First-principles data

Cr4ZnSiC2 [P-6m2], -0.8% biaxial strain in the (0001) plane by PBEsol => calculated band gap 0.00 eV
MgCdGa₄O₈ [No. 216] by PBEsol+D3 (remark: doubtful) => hole effective mass mh* harmonically averaged over directions 0.985 mₑ
NaNbO₃ [No. 160], -1.5% equibiaxial strain in (0001) by PBE+D3(BJ)-ATM+SOC => calculated band gap 2.38 eV; vs experiment: unstrained NaNbO3 (orthorhombic perovskite, Pbcm): band gap 3.45 eV
CuIn₂Te₄ [No. 82], -1% equibiaxial strain in (100) by PBEsol => cell volume per atom 30.5 Å3/atom
Sc₇V [No. 187] by PET-OMat-S (machine-learned potential) => elastic stiffness constant C44 25.98 GPa, polycrystalline Poisson's ratio ν (Hill average) 0.336, isotropic aggregate VP 5.022 km/s, isotropic aggregate VS 2.497 km/s, elastic Debye temperature θD 292.6 K
LiTaO₃ [No. 63] by PBEsol => ρ 5.648 g/cm^3, average nearest-neighbor distance ⟨dNN⟩ 1.895 angstrom, a 6.577 angstrom, lattice parameter b 7.509 angstrom, c 5.617 angstrom, shortest Ta nearest-neighbor distance 1.783 angstrom; vs experiment: LiTaO3 (R3c): density 7.454 g/cm³
YSc₂N₃ [No. 12] by PBE => a 17.08 angstrom, lattice parameter b 3.288 angstrom, c 5.697 angstrom, ρ 4.863 g/cm^3, average nearest-neighbor distance ⟨dNN⟩ 2.292 angstrom, lattice angle β of the conventional cell 109.5 °
CoAgAl2 [P4/mmm] by PBE => net magnetization 0.14 μB/atom
wurtzite AlN [No. 186], same cell size and shape as WN by MACE-MPA-0 (machine-learned potential) (remark: without LO-TO splitting) => maximum zone-center phonon frequency (no LO-TO splitting) 960 cm-1; vs experiment: AlN (F-43m): highest zone-centre phonon 646 cm⁻¹ (film, infrared spectroscopic ellipsometry)
RuO₄ [No. 15], under 2 GPa by HSE06@PBE => calculated band gap 3.54 eV
W₃MoO₁₂ [No. 75], -1% equibiaxial strain in (100) by PET-OMat-S (machine-learned potential) => total energy per atom referenced to zero strain 2.134 meV atom⁻¹, direction-averaged in-plane stress σip (positive for tension) -2.438 GPa
Co [No. 229] by CHGNet 0.3.0 (machine-learned potential) => cell volume per atom 11.0 Å3/atom; vs experiment: Co (Fm-3m): volume 11.13 Å³/atom (diffraction)
Ge₃SiO₈ [No. 148] by PBEsol => calculated band gap 1.75 eV
Sr2CaF6 [Immm], +3.6% biaxial strain in the (001) plane by PBEsol => static k value 9.8
MnTiO₃ [No. 161] by r2SCAN (remark: not the ground state) => highest spin moment of any atom 4.448 μB; vs experiment: ordered moment 3.9 μB (for Mn, 2 K, neutron diffraction)
Al₂Au [No. 140], (110) biaxial strain, ε∥ = +2.25%, ε⊥ = 0 by PET-OMAD-S (machine-learned potential) => total energy per atom referenced to zero strain 11.75 meV atom⁻¹, direction-averaged in-plane stress σip (positive for tension) 4.549 GPa
alpha-Ta₅Si₃ by PBE => a 6.554 angstrom, c 11.93 angstrom, ρ 12.81 g/cm^3, average nearest-neighbor distance ⟨dNN⟩ 2.571 angstrom, smallest first-neighbour distance of tantalum 2.570 angstrom, longest Ta–neighbour distance in the first coordination sphere 3.214 angstrom; vs experiment: a = 9.82 Å (T1, tetragonal), density 13.1 g/cm³ (α)
ZrSiO₄ [No. 3] by PBEsol => calculated minimum vertical band gap 4.697 eV
NiPt [Pm-3m] by r2SCAN (remark: doubtful: it includes the strain energy of another functional's geometry) => formation enthalpy 0.02 eV/atom; vs experiment: NiPt (P4/mmm): formation enthalpy -19 kJ/mol (298 K, calorimetry)
FePd₂Pt [No. 47], same cell size and shape as FeCo₂Pt by r2SCAN => net magnetization 1.01 μB/atom
CsYCdSe₃ [No. 63], +1% equibiaxial strain in (010) by PET-OMAD-S (machine-learned potential) => cell volume per atom 30.9 Å3/atom; vs experiment: unstrained CsYCdSe3 (Cmcm): volume 30.91 Å³/atom (153 K, diffraction)
AlVO4 [I-4m2], -0.5% biaxial strain in the (100) plane by CHGNet 0.3.0 (machine-learned potential) => cell volume per atom 10.5 Å3/atom
B2 TiRu [Pm-3m] by MACE-MPA-0 (machine-learned potential) => bulk modulus B0 232 GPa
GaAlNP [No. 160] by PBE => lowest optical phonon frequency at Γ (imaginary shown as negative) 52.74 cm-1
HgCd₄S₃Se₂ [No. 160] by Stillinger-Weber (force field) => lowest optical phonon frequency at Γ (imaginary shown as negative) 39.04 cm-1
Zn2SSe [R3m] by LDA => cell volume per atom 20.5 Å3/atom
Cd2SSe [P3m1], -3% biaxial strain in the (0001) plane by Stillinger-Weber (force field) => lowest optical phonon frequency at Γ (imaginary shown as negative) 85.31 cm-1
YScGaN₃ [No. 44] by revPBE => hole effective mass mh* harmonically averaged over directions 0.487 mₑ
FeIr₂Ni [No. 187] by SevenNet-l3i5 (machine-learned potential) => formation enthalpy 0.01 eV/atom
Ca₂TiMnO₆ [No. 225] by HSE06 (remark: not the ground state) => highest spin moment of any atom 2.807 μB
KCoF₃ [No. 123] by r2SCAN => cell volume per atom 13.1 Å3/atom; vs experiment: KCoF3 (Pm-3m): volume 13.49 Å³/atom (diffraction)
WVO₄ [No. 119], relaxed from the Imm2 structure by PBE => formation enthalpy -2.08 eV/atom